## AcIr$_3$B$_2$ (No. 191)
r²SCAN results
energy of formation: -0.59 eV per atom

## AgSnF7 (P-1), (001) surface
rev-vdW-DF2 results
surface energy: 0.11 J/m²

## CsPd$_2$Sb$_2$ (No. 139)
r²SCAN+rVV10 results
density: 6.68 g/cm³
energy above competing phases: 66 meV/atom
cohesive energy: 3.53 eV/atom
states at Fermi level: 0.47 per eV per atom

## Li$_2$BaI$_4$ (No. 66), (110) slab
r²SCAN+rVV10 results
surface energy: 0.24 J/m²

## BaSnS3 (Pnma), (010) surface
r²SCAN+rVV10 results
surface energy: 0.63 J/m²

## PbYCuS3 (Pnma)
r²SCAN+rVV10 results
density-of-states mass of the electrons: 3.89 mₑ
electron mass in the lightest direction: 0.50 mₑ
electron mass in the heaviest direction: 3.46 mₑ
electrons' distance to the next band at their edge: 0.35 eV
density-of-states mass of the holes: 2.09 mₑ
hole mass in the lightest direction: 1.41 mₑ

## Ti$_2$Sb (No. 139)
r²SCAN results
volume: 19.1 Å³ per atom

## Th$_2$Rh$_2$In (No. 127), (201) slab
RPBE results
adsorption energy of N by RPBE: -1.05 eV

## SiC (polytype 4H, dopant Al, dopant concentration 10^17/cm³, growth temp. 1600 °C, anion share 1)
VASP (PBEsol with hybrid band edges) results
log10 of the holes per cm³: 15.26
acceptor level: 0.354 eV
log10 of the compensating charge per cm³: 12.36
supersaturation: -1.54 eV

## BaIBr (Pnma)
r²SCAN+rVV10 results
energy of formation: -2.37 eV per atom

## Nb-doped WSe$_2$ (10^19.6 cm⁻³) grown at 1100 °C with an anion share of 0.3
HSE06 defect energies with mass action results
log10 of the holes per cm³: 18.76
log10 of the solubility per cm³: 21.03
supersaturation: -0.931 eV

## Pb$_4$Hf$_2$Ta$_2$O$_{13}$ (No. 44), ion: Mn4+
a hybrid's calculation of manganese's light (HSE06 ΔSCF on r²SCAN+U's structure, scaled to measurement) results
energy of Mn⁴⁺'s ²E line: 1.79 eV

## KBaAs (No. 216)
HSE06 results
calculated band gap: 1.58 eV

## IrB$_2$ (No. 194), (10-12) slab
r²SCAN+rVV10 results
surface energy: 1.89 J/m²

## La$_2$Ni$_2$Si (No. 139), (103) slab, spin-restricted
r²SCAN results
remark: perhaps lowered by a distortion
surface energy: 0.38 J/m²

## Be-doped GaP (10^19 cm⁻³) grown at 1000 °C with an anion share of 0.4
Our DFT code (r²SCAN) results
log10 of the holes per cm³: 19.00
acceptor level: 0.0392 eV
log10 of the compensating charge per cm³: 12.48
supersaturation: -0.657 eV

## CuInSe$_2$ with Cd impurities at 10^18 cm⁻³, obtained under growth conditions of T = 600 °C, anion share 1 and Cu share 1
VASP (PBEsol with hybrid band edges) results
log10 of the holes per cm³: 17.22
supersaturation: -0.642 eV

## Ti$_4$B$_4$H (No. 25)
r²SCAN results
energy of formation: -0.83 eV per atom

## KTaN$_2$ (No. 122)
r²SCAN+rVV10 results
volume: 18.1 Å³ per atom

## K$_3$BN$_2$ (No. 14)
r²SCAN results
volume: 19.4 Å³ per atom

## Ca$_3$Al$_2$As$_4$ (No. 15)
r²SCAN results
density: 3.61 g/cm³
energy above competing phases: -23 meV/atom
cohesive energy: 3.92 eV/atom
measured: density 3.71 g/cm³ (X-ray density, X-ray diffraction)

## rock-salt PbTe, (311) slab
r²SCAN results
surface energy: 0.30 J/m²

## K2NiF4-type Cs$_2$CdCl$_4$ (No. 139)
DD-RSH-CAM with spin-orbit coupling results
calculated band gap: 6.84 eV
measured: Cs2CdCl4 (Ruddlesden-Popper n=1, I4/mmm): optical gap 4.91 eV (nanostructure, 11 nm, diffuse reflectance UV-vis)

## Li2InGaS4 (P21)
r²SCAN results
density: 3.16 g/cm³
energy above competing phases: 3 meV/atom
cohesive energy: 3.69 eV/atom

## Pb$_7$PtI$_{16}$ (No. 2)
rev-vdW-DF2 results
energy of formation: -0.54 eV per atom

## zinc-blende GeSi, (110) slab
r²SCAN+rVV10 results
work function: 5.09 eV

## NiPt$_2$B$_2$ (No. 166)
PBE results
volume: 11.6 Å³ per atom

## AcPt$_2$Sn$_2$ (No. 139)
r²SCAN results
energy of formation: -0.93 eV per atom

## CsCuAu$_2$S$_2$ (No. 12), interstitial H (H$_\text{i}$)
the study of a defect (r²SCAN+rVV10, against HSE06's band edges) results
defect's formation energy in mid-gap, under the growth that favours it: 1.87 eV
formation energy of interstitial H⁺ at the valence-band top: 1.28 eV

## Cr$_2$Te$_2$BrCl (No. 25)
r²SCAN+rVV10 results
energy of formation: -0.81 eV per atom

## LuAgTe$_2$ (No. 156)
r²SCAN+rVV10 results
net moment: 0.00 μB per atom

## Zn$_2$CO$_4$ (No. 62)
r²SCAN results
volume: 9.4 Å³ per atom